| Crystal | Symmetry | Case | Method | Result | experimental value |
|---|---|---|---|---|---|
| rhombohedral InSbSe2Te | R3m, no. 160 | (0001) biaxial strain, ε = +2% | PBE+D3(BJ) | perpendicular strain ε⊥ along the (0001) normal -2.496 % | - |
| rocksalt scandium monoselenide | Fm-3m, no. 225 | - | DFT (LDA) | compression modulus 99 GPa | - |
| Mo4SSeTe6 | - | sheet, biaxial strain ε∥ = +1.5% | PET-MAD-S 1.6 (machine-learned potential) | strain energy per atom 4.526 meV per atom; average in-plane stress (tensile positive) 2.652 N/m | - |
| orthorhombic Na2Bi2SO3 | Imm2, no. 44 | at 1 GPa | rev-vdW-DF2 | calculated smallest valence-to-conduction band gap at the same k-point 1.597 eV | - |
| monoclinic ZrGe3Si2N8 | C2, no. 5 | - | HSE06@PBE | calculated smallest valence-to-conduction band gap at the same k-point 3.121 eV | - |
| hexagonal ordered GaTe0.5Se0.5 | P6_3mc, no. 186 | - | PET-OMAD-S+D3(BJ) (machine-learned potential) | elastic stiffness c44 13.76 GPa; Poisson's ratio (Hill) 0.256 | - |
| rhombohedral yttrium orthoaluminate (YAlO3) | R32, no. 155 | - | SevenNet-0 (machine-learned potential) | compression modulus 166 GPa | YAlO3 (Pnma): bulk modulus 192 GPa (isothermal equation of state from diffraction to 8.8 GPa) |
| tetragonal barium indium tantalate (Ba2InTaO6) | P4/mmm, no. 123 | (110) biaxial strain, ε = -1% | LAK | calculated smallest valence-to-conduction band gap at the same k-point 2.467 eV | - |